Simulation summary

At the PBEsol level, SrPbZrRuO<sub>6</sub> in Pmmm, orthorhombic shows a crystallographic density D<sub>x</sub> of 7.452 g/cm^3, an average nearest-neighbor distance ⟨d<sub>NN</sub>⟩ of 2.146 Å, an a-axis lattice constant of 4.006 Å, a lattice constant b of 5.638 Å, a unit cell dimension c of 5.753 Å and an average nearest-neighbor distance at the 12-coordinate Pb site of 2.853 Å.

According to PBE, IrCo<sub>2</sub>Si<sub>6</sub> in Immm, orthorhombic has a crystallographic density D<sub>x</sub> of 6.446 g/cm^3, an average nearest-neighbor distance ⟨d<sub>NN</sub>⟩ of 2.340 Å, an a-axis lattice constant of 3.830 Å, a lattice constant b of 5.612 Å, a unit cell dimension c of 11.47 Å and an average nearest-neighbor distance at the 8-coordinate Ir site of 2.468 Å.

At the PBEsol level, Cd2Ta3 in P4/mbm shows a crystallographic density D<sub>x</sub> of 13.75 g/cm^3, an average nearest-neighbor distance ⟨d<sub>NN</sub>⟩ of 2.722 Å, an a-axis lattice constant of 7.530 Å, a unit cell dimension c of 3.270 Å and a mean first-shell distance ⟨R⟩ for the Cd site of 2.649 Å.

According to PBEsol, TaTe<sub>4</sub> in P4/mcc, tetragonal has a crystallographic density D<sub>x</sub> of 7.978 g/cm^3, an average nearest-neighbor distance ⟨d<sub>NN</sub>⟩ of 2.866 Å, an a-axis lattice constant of 6.514 Å, a unit cell dimension c of 6.783 Å and an average nearest-neighbor distance at the 8-coordinate Ta site of 2.866 Å. In experiments on TaTe4 (P4/mcc), a = 6.515, c = 6.811 Å (X-ray diffraction).

At the PBE level, MnFe<sub>2</sub>Co<sub>9</sub> in P4/mmm, tetragonal shows a crystallographic density D<sub>x</sub> of 8.646 g/cm^3, an average nearest-neighbor distance ⟨d<sub>NN</sub>⟩ of 2.504 Å, an a-axis lattice constant of 3.548 Å, a unit cell dimension c of 10.64 Å and an average nearest-neighbor distance at the 12-coordinate Co site of 2.508 Å.

According to r2SCAN, HfNb<sub>2</sub>CN<sub>2</sub> in P3m1, trigonal has a crystallographic density D<sub>x</sub> of 9.981 g/cm^3, an average nearest-neighbor distance ⟨d<sub>NN</sub>⟩ of 2.224 Å, an a-axis lattice constant of 3.167 Å, a unit cell dimension c of 7.744 Å and an average nearest-neighbor distance at the 6-coordinate Hf site of 2.256 Å.

At the PBEsol level, In7P5As2 in Imm2 (Imm2 order with 43% unlike pairs) shows a crystallographic density D<sub>x</sub> of 5.022 g/cm^3, an average nearest-neighbor distance ⟨d<sub>NN</sub>⟩ of 2.558 Å, an a-axis lattice constant of 4.202 Å, a lattice constant b of 29.40 Å and a unit cell dimension c of 5.934 Å.

At the PBEsol level, MgHgBe<sub>3</sub>S<sub>5</sub> in R3m, rhombohedral shows a crystallographic density D<sub>x</sub> of 3.864 g/cm^3, an average nearest-neighbor distance ⟨d<sub>NN</sub>⟩ of 2.161 Å, an a-axis lattice constant of 3.640 Å, a unit cell dimension c of 46.31 Å and an average nearest-neighbor distance at the 4-coordinate Be site of 2.165 Å.

At the PBE level, RuNi3N in C2/m shows a crystallographic density D<sub>x</sub> of 8.937 g/cm^3, an average nearest-neighbor distance ⟨d<sub>NN</sub>⟩ of 1.907 Å, an a-axis lattice constant of 8.551 Å, a lattice constant b of 5.924 Å, a unit cell dimension c of 4.282 Å and a conventional unit cell angle β of 93.95 °.

At the PBEsol level, GaScB2N4 in Cm shows a crystallographic density D<sub>x</sub> of 4.431 g/cm^3, an average nearest-neighbor distance ⟨d<sub>NN</sub>⟩ of 1.681 Å, an a-axis lattice constant of 10.48 Å, a lattice constant b of 2.925 Å, a unit cell dimension c of 5.365 Å and a conventional unit cell angle β of 118.8 °.

According to LDA, Nb has a crystallographic density D<sub>x</sub> of 9.020 g/cm^3, an average nearest-neighbor distance ⟨d<sub>NN</sub>⟩ of 2.811 Å, an a-axis lattice constant of 3.246 Å and an average nearest-neighbor distance at the 8-coordinate Nb site of 2.811 Å. In the lab, it shows a density of 8.57 g/cm³ (at STP) and a = 3.3 Å (293 K, X-ray diffraction).

According to PBEsol, TiVCN in R3m has a crystallographic density D<sub>x</sub> of 5.709 g/cm^3, an average nearest-neighbor distance ⟨d<sub>NN</sub>⟩ of 2.071 Å, an a-axis lattice constant of 2.945 Å, a unit cell dimension c of 14.50 Å and an average nearest-neighbor distance at the 6-coordinate V site of 2.069 Å.

At the PBE level, ordered PbS<sub>0.5</sub>Se<sub>0.5</sub> in P-4m2, tetragonal shows a crystallographic density D<sub>x</sub> of 5.623 g/cm^3, an average nearest-neighbor distance ⟨d<sub>NN</sub>⟩ of 2.906 Å, an a-axis lattice constant of 4.791 Å, a unit cell dimension c of 6.760 Å and an average nearest-neighbor distance at the 4-coordinate Pb site of 2.932 Å.

At the PBEsol level, ordered GaP<sub>0.5</sub>Sb<sub>0.5</sub> in R-3m, rhombohedral shows a crystallographic density D<sub>x</sub> of 6.163 g/cm^3, an average nearest-neighbor distance ⟨d<sub>NN</sub>⟩ of 2.623 Å, an a-axis lattice constant of 3.674 Å, a unit cell dimension c of 20.20 Å and an average nearest-neighbor distance at the 6-coordinate Ga site of 2.719 Å.

According to r2SCAN, ZrHfSiGe in Pmmm, orthorhombic has a crystallographic density D<sub>x</sub> of 8.324 g/cm^3, an average nearest-neighbor distance ⟨d<sub>NN</sub>⟩ of 2.720 Å, an a-axis lattice constant of 3.769 Å, a lattice constant b of 3.924 Å, a unit cell dimension c of 4.997 Å and an average nearest-neighbor distance at the 12-coordinate Hf site of 3.009 Å.

According to LDA, Ni in Fm-3m has a crystallographic density D<sub>x</sub> of 9.690 g/cm^3, an average nearest-neighbor distance ⟨d<sub>NN</sub>⟩ of 2.423 Å, an a-axis lattice constant of 3.427 Å and an average nearest-neighbor distance at the 12-coordinate Ni site of 2.423 Å. Measurements on it find a density of 8.9 g/cm³ (fcc, 298 K) and a = 3.52 Å (cubic, 300 K).